Simulation summary

PtCuBe2 in P4/mmm by r²SCAN+rVV10 -> calculated band gap E_g 0.00 eV
Rb2HgO2 in #139 by r²SCAN -> cell volume per atom 24.4 Å³ per atom [lab value: volume = 24.20 Å³/atom (diffraction)]
KNaBeI4 in Pnma by r²SCAN+rVV10 -> mass per unit volume 3.63 g cm⁻³, energy relative to competing phases 22 meV atom⁻¹, E_coh 2.85 eV per atom
CdP2 in Pna21 by HSE -> net spin moment 0.00 μ_B/atom
Li3UO4 in #12 by r²SCAN+U -> ΔE_f -2.76 eV per atom
tantalum dihydride in #225 by GGA-PBEsol -> PBEsol (∂P/∂T)_V at room temperature 3.36 MPa/K, absolute value of the average CLTE at room temperature, calculated with PBEsol 5.8 ppm/K
LaNiZnSi2 in I-4m2 by r²SCAN -> net spin moment 0.00 μ_B/atom
BaCaCd in #107 by GGA-PBEsol -> ΔE_f -0.22 eV per atom
rock-salt zirconium monocarbide in #225 by PBEsol, harmonic -> lowest non-acoustic phonon frequency at Γ using the PBEsol functional (negative values denote imaginary modes) 441 1/cm, ω_max(Γ) (PBEsol, no NAC) 441 1/cm, lowest phonon frequency at cell-doubling q-points (PBEsol, negative if imaginary) 190 1/cm, PBEsol frequency of the most unstable phonon mode (negative, or 0 if no mode is unstable) 0 1/cm, PBEsol highest phonon frequency ω_max 665 1/cm, centroid of the PBEsol phonon density of states 378 1/cm [lab value: zone-centre TO phonon = 13 THz (zone-centre optical mode, TO and LO not distinguished)]
lithium thioantimonite in #160 by r²SCAN -> mass per unit volume 2.83 g cm⁻³, energy relative to competing phases 39 meV atom⁻¹, E_coh 3.37 eV per atom
CrSeCl in #59 by r²SCAN -> CBM effective mass 0.66 m_0
PbBi2Se4 in #166 by r²SCAN+rVV10 -> ΔE_f -0.50 eV per atom
ZrTiO4 in I-4m2 by r²SCAN -> cell volume per atom 12.9 Å³ per atom
YAgSe2 in P-3m1 by HSE -> calculated band gap E_g 1.86 eV
silver hexacyanoiridate in #8 by r²SCAN -> optical dielectric constant calculated with r2SCAN 2.90
vanadium(V) oxide in #62 by r²SCAN+rVV10 -> ΔE_f -2.48 eV per atom [lab value: V2O5 (Pmmn): formation enthalpy = -370.6 kcal/mol (298.15 K)]
uranium(VI) oxide in #2 by r²SCAN+D4 -> ΔE_f -3.23 eV per atom [lab value: UO3 (δ, Pm-3m): formation enthalpy = -290 kcal/mol (298 K, solution calorimetry)]
hcp MoH by r²SCAN -> mass per unit volume 9.24 g cm⁻³, energy relative to competing phases 10 meV atom⁻¹, E_coh 3.97 eV per atom, DOS at the Fermi level 0.38 per eV per atom
Ti(SCN)2Cl2 in P2/c by r²SCAN+D4 -> mass per unit volume 1.89 g cm⁻³, energy relative to competing phases 199 meV atom⁻¹
Li4MoO5 in #79 by r²SCAN+rVV10 -> cell volume per atom 8.7 Å³ per atom [lab value: Li4MoO5 (P-1): volume = 8.91 Å³/atom (diffraction)]
phosphorus oxynitride in #46 by HSE (remark: without LO-TO splitting) -> top zone-centre optical mode 1448 1/cm
KMgAsO3 in #198 by r²SCAN -> ΔE_f -1.97 eV per atom
Ba5Ga5Sn in #187 by r²SCAN -> cell volume per atom 31.4 Å³ per atom
TiFeOsSi in #129 by r²SCAN -> ΔE_f -0.59 eV per atom
SrBi2Po4 in R-3m by r²SCAN with spin-orbit coupling -> r2SCAN+SOC band gap 0.00 eV, topological gap Δ_topo at the r2SCAN level 0.00 eV
Na3SrPd in #63 by r²SCAN+rVV10 -> net spin moment 0.00 μ_B/atom
skippenite (Bi2TeSe2) in #166 by r²SCAN+rVV10 -> net spin moment 0.00 μ_B/atom
r-BN in R3m, wavelength: 1064 by at 1064 nm, r²SCAN carried to HSE06's gap by Miller's rule -> maximum phase-matched effective nonlinear coefficient at 1064 nm 10.93 pm/V, NLO FOM d²/n³ (phase-matched, 1064 nm) 14.51 pm²/V², powder SHG coefficient at 1064 nm 8.29 pm/V, maximum second-order NLO coefficient d with the second harmonic co-polarized with the 1064 nm pump 11.97 pm/V
antimony selenoiodide in #12 by r²SCAN+rVV10 -> low-frequency dielectric constant 36.7
PbZrF6 in P2/c by HSE -> calculated direct gap E_g^dir 6.67 eV, calculated E_g (with SOC) 6.09 eV
Li2HPO4 in Pnma by HSE -> calculated direct gap E_g^dir 7.20 eV
LaNiSi in I41md by r²SCAN -> ΔE_f -0.73 eV per atom